Calculated properties

formula  symmetry  case  method  remark  result  measured
HfFeZn4  F-43m  -  r2SCAN+SOC  doubtful  electron effective mass 4.62 m_0  -
Ca2PdIrIn  Pmmn  superlattice with 2/2 periodicity  r²SCAN  -  cell volume per atom 22.6 Å^3/atom  -
Nb3Co  Pm-3n  -  r2SCAN+rVV10  -  cell volume per atom 16.0 Å^3/atom  -
BaZnSbF  P4/nmm  -  PET-MAD-S 1.6 (machine-learned potential)  -  cell volume per atom 24.1 Å^3/atom  volume = 24.08 Å³/atom (293 K, diffraction)
Heusler MnCo2Sn  -  -  r²SCAN  -  formation energy -0.15 eV per atom  formation enthalpy = -62.5 kJ/mol (give or take 0.029, at 298 K, by direct synthesis calorimetry)
Co8NiPd  Pmmm  superlattice with 1/1 periodicity  MACE-MPA-0 (machine-learned potential)  -  Hill-averaged shear modulus GH 97.14 GPa; Young's modulus E in the Hill approximation 249.3 GPa; Hill-averaged Poisson ratio 0.283; isotropic aggregate VP 5.899 km s⁻¹; transverse sound velocity vt of the polycrystalline aggregate 3.244 km s⁻¹; Debye characteristic temperature from elastic data 477.6 K  -
ScNbN2  R3m  -  PET-MAD-S 1.6 (machine-learned potential)  -  bulk modulus 243 GPa  -
CeS2  Fm-3m  -  GGA-PBEsol  -  formation energy -1.80 eV per atom  CeS2 (phase not stated): formation enthalpy = -146.3 kcal/mol, or -2.115 eV/atom (298 K)